* La2SeF2Cl2 [R-3m]: r2SCAN+D3(BJ) formation energy from the elements -3.38 eV/atom
* Sr5AgO6 [C2/m]: HSE06 hybrid DFT (remark: doubtful: it includes the strain energy of another functional's geometry) formation energy from the elements -2.21 eV/atom
* Ag4Au4Al [Cm]: DFT (PBEsol) formation energy from the elements -0.13 eV/atom
* V2SnO6 [Cm]: HSE06 hybrid DFT formation energy from the elements -2.20 eV/atom
* K4InBr5 [I4/m]: MS-B86bl (remark: doubtful: it includes the strain energy of another functional's geometry) formation energy from the elements -1.55 eV/atom
* ZrPtGe [P63mc]: SevenNet-0 (machine-learned potential) formation energy from the elements -0.97 eV/atom
* Lu5ScIrO12 [P1]: HSE06 hybrid DFT formation energy from the elements -3.05 eV/atom
* LaZn4 [Cmcm]: r2SCAN meta-GGA formation energy from the elements -0.37 eV/atom; vs observed: formation enthalpy = -162 kJ/mol (powder, 298 K, solution calorimetry in liquid tin)
* Al2BP2As [P3m1]: r2SCAN meta-GGA formation energy from the elements -0.40 eV/atom
* Zr4GeC2As [P-6m2]: DFT (PBEsol) formation energy from the elements -0.99 eV/atom
* AgSn2As3 [Cc]: SG4 (remark: doubtful: it includes the strain energy of another functional's geometry) formation energy from the elements 0.04 eV/atom
* MgCuSiO4 [Imma]: HSE06 hybrid DFT (remark: doubtful: it includes the strain energy of another functional's geometry) formation energy from the elements -2.17 eV/atom
* Cs3RbBr4F4 [Amm2]: r2SCAN meta-GGA formation energy from the elements -2.02 eV/atom
* TiMo2AlC2 [P63/mmc]: DFT (PBEsol) formation energy from the elements -0.54 eV/atom
* KSnFI2 [P21/m], ultrathin sheet, 1L nanosheet: rVV10 formation energy from the elements -1.65 eV/atom
* La3NTeSe [P21/m]: PET-OMat-S (machine-learned potential) formation energy from the elements -1.65 eV/atom
* Ni2InSn3 [P42/mcm]: r2SCAN+rVV10 formation energy from the elements -0.20 eV/atom
* WSSe [Pnma]: HSE06+D3(BJ) (remark: doubtful: it includes the strain energy of another functional's geometry) formation energy from the elements -0.81 eV/atom
* Ti2C [P-3m1]: DFT (PBEsol) formation energy from the elements -0.67 eV/atom
* Zr2TeSe [Amm2]: r2SCAN+SOC formation energy from the elements -1.17 eV/atom
* SrSnS2 [Pmn21]: DFT (PBEsol) formation energy from the elements -1.32 eV/atom
* MgY3Pd2CuAl2 [Amm2]: vdW-DF-C09 (remark: doubtful: it includes the strain energy of another functional's geometry) formation energy from the elements -0.68 eV/atom
* CoNiGe [P-62m]: DFT (PBEsol) formation energy from the elements -0.22 eV/atom
* Hf2SnSe5Te [Cm]: MS-PBEl (remark: doubtful: it includes the strain energy of another functional's geometry) formation energy from the elements -0.90 eV/atom
* ZrTi2Pt9 [P-3m1]: DFT (PBEsol) formation energy from the elements -0.93 eV/atom
* Sc4RhPd2Au [R-3m]: BEEF-vdW (remark: doubtful: it includes the strain energy of another functional's geometry) formation energy from the elements -0.86 eV/atom
* TiCuAl4 [I4/mmm]: HSE06 hybrid DFT (remark: doubtful: it includes the strain energy of another functional's geometry) formation energy from the elements -0.04 eV/atom
* VCoSi [Pnma]: SevenNet-0 (machine-learned potential) formation energy from the elements -0.61 eV/atom
* Bi3SbSi6S18 [P3]: r2SCAN meta-GGA formation energy from the elements -0.52 eV/atom
* HfTaGe [P4/nmm]: r2SCAN+SOC (remark: doubtful: it includes the strain energy of another functional's geometry) formation energy from the elements -0.62 eV/atom
* In3GaP2Sb2 [Amm2]: GAM formation energy from the elements -0.02 eV/atom
* NbW3 [Fm-3m]: MS-PBEl (remark: doubtful: it includes the strain energy of another functional's geometry) formation energy from the elements -0.07 eV/atom